First-principles data

Experiment gives CdCr2Se4 (Fd-3m) an optical gap of 1.32 eV (spinel, absorption edge). At the r²SCAN with independent particles and HSE06's gap, where absorption reaches 1 per μm level, spinel CdCr2Se4 (Fd-3m) (on the r2SCAN structure) (remark: by direct transitions alone, 0.70 eV above the indirect gap) shows a calculated optical band gap of 1.96 eV.
Measurements on ZnO (P63mc) find a band gap of 3.2 eV (bulk). According to r²SCAN with independent particles and HSE06's gap, where absorption reaches 1 per μm, wurtzite zinc oxide (#186) (at the r2SCAN geometry) has a calculated optical band gap of 2.55 eV.
At the r²SCAN+rVV10 with independent particles and HSE06's gap, where absorption reaches 1 per μm level, FePS₃ (iron phosphorus trisulfide) (#12) (structure relaxed with r2SCAN+rVV10) (remark: by direct transitions alone, 0.06 eV above the indirect gap) shows a calculated optical band gap of 2.71 eV.
Experimentally, CuN3 (I41/a) has a band gap of 4.17 eV. At the r²SCAN with independent particles and HSE06's gap, where absorption reaches 1 per μm level, alpha-copper(I) azide (at the r2SCAN geometry) shows a calculated optical band gap of 2.41 eV.
As measured, K2Hg3Sn2S8 (Aea2) has a band gap of 2.4 eV (α, orthorhombic). According to G0W0 and the Bethe-Salpeter equation, for the lowest exciton, which may be dark or indirect, K₂Hg₃Sn₂S₈ (#41) (structure relaxed with r2SCAN+rVV10) (remark: estimated for the indirect exciton, with the direct one at 2.94 eV) has a calculated optical band gap of 2.23 eV.
Measurements on SbSeI (Pnma) find a band gap of 1.66 eV. According to G0W0 and the Wannier-Mott model, for the lowest exciton, which may be dark or indirect, SbSeI (antimony selenoiodide) (#62) (structure relaxed with r2SCAN+rVV10) (remark: with the binding by the Wannier–Mott model) has a calculated optical band gap of 2.13 eV.
When BiO(IO3) (Pca21) is measured, the optical gap is 3.2 eV (powder, indirect, hydrothermal 24 h, 30 nm crystallites, diffuse reflectance Tauc plot). According to G0W0 and the Bethe-Salpeter equation, for the lowest exciton, which may be dark or indirect, BiO(IO₃) (bismuth oxyiodate) (#29) (structure relaxed with r2SCAN+rVV10) (remark: estimated for the indirect exciton, with the direct one at 3.88 eV) has a calculated optical band gap of 3.66 eV.
Experiment gives CdS (P63mc) a band gap of 2.42 eV (bulk). According to r²SCAN with spin-orbit coupling, by independent particles and with the shift to HSE06's gap, where absorption reaches 1 per μm, wurtzite cadmium sulphide (#186) (structure relaxed with r2SCAN+rVV10) has a calculated optical band gap of 2.25 eV.
Experiment gives Li2In2GeS6 (Cc) a band gap of 3.45 eV. According to r²SCAN with independent particles and HSE06's gap, where absorption reaches 1 per μm, Li2In2GeS6 (Cc) (on the r2SCAN structure) has a calculated optical band gap of 3.57 eV.
At the G0W0 and the Bethe-Salpeter equation, for the lowest exciton, which may be dark or indirect level, Li₂WO₃(TeO₃) (#14) (at the r2SCAN geometry) shows a calculated optical band gap of 4.48 eV.
In experiments on NaBr (Fm-3m), the band gap is 7.5 eV (NaCl structure). According to G0W0 and the Bethe-Salpeter equation, for the lowest exciton, which may be dark or indirect, rocksalt sodium bromide (#225) (structure relaxed with r2SCAN+rVV10) has a calculated optical band gap of 6.65 eV.
Experimentally, ZnTe (F-43m) has a band gap of 2.2 eV (sphalerite). According to r²SCAN+rVV10 with independent particles and HSE06's gap, where absorption reaches 1 per μm, ZnTe (zinc telluride) (#216) (structure relaxed with r2SCAN+rVV10) has a calculated optical band gap of 2.36 eV.